With HSE06, we obtain for HfTaAl (#194) a volume of 18.3 Å³ per atom. Calculations on CaNi3Si2 (#191) with r2SCAN yield an elastic constant C33 of 304.8 GPa, an elastic constant C44 of 93.18 GPa, a Poisson's ratio (Hill average) of 0.268, a longitudinal speed of sound in a polycrystal of 6.654 km/s, a transverse speed of sound in a polycrystal of 3.745 km/s and an elastic Debye temperature of 516.8 K. With PBEsol, we obtain for AgGaS2 (#115) a volume of 21.2 Å³ per atom. Measurements on AgGaS2 (I-42d) find a volume of 21.15 Å³/atom (diffraction). With PET-OMat-S (machine-learned potential), we obtain for L12 Au3Cu (+2% equibiaxial strain in (110), other strain components zero) an energy relative to the unstrained cell of 11.39 meV/atom and a mean in-plane stress, positive in tension of 5.173 GPa. With HSE06+BSE, we obtain for CaO2 (#139) (P = 12 GPa) a binding energy of the lowest direct exciton of 1.385 eV and a refractive index at 589 nm with excitons of 1.916. In experiments on CaO2 (tetragonal, I4/mmm) at ambient pressure, the refractive index is 1.895 (at 589 nm). Calculations on Pd2AuMg (#131) (+1.5% uniaxial strain parallel to [110]) with EAM (force field) yield an energy relative to the unstrained cell of 0.861 meV/atom and a uniaxial stress, positive in tension of 1.159 GPa. With PET-OMat-S (machine-learned potential), we obtain for Ba2HfGeO6 (#123) (+1% uniaxial strain parallel to [100]) a volume of 13.8 Å³ per atom. With r2SCAN+rVV10, we obtain for ThZrTiO6 (#8) (-0.8% uniaxial strain parallel to [100]) (remark: doubtful) an electron effective mass of 3.70 electron masses. Calculations on MgSiB4 (Pmmm) with r2SCAN yield a volume of 8.9 Å³ per atom. Calculations on Ag2Sb2MnSe6 (#12) (lattice fixed to that of Ag2Sb2MnS6) with MACE-MPA-0 (machine-learned potential) yield a shear modulus (Hill average) of 21.43 GPa, a Young's modulus (Hill average) of 58.31 GPa, a Poisson's ratio (Hill average) of 0.360, a longitudinal speed of sound in a polycrystal of 3.789 km/s, a transverse speed of sound in a polycrystal of 1.770 km/s and an elastic Debye temperature of 212.4 K. Calculations on C4H6Se2 (Fdd2) with HSE06+D3(BJ) yield a computed smallest direct gap of 4.120 eV. With r2SCAN+D3(BJ), we obtain for Zr2Pt2Se7Te (#156) a volume of 23.9 Å³ per atom.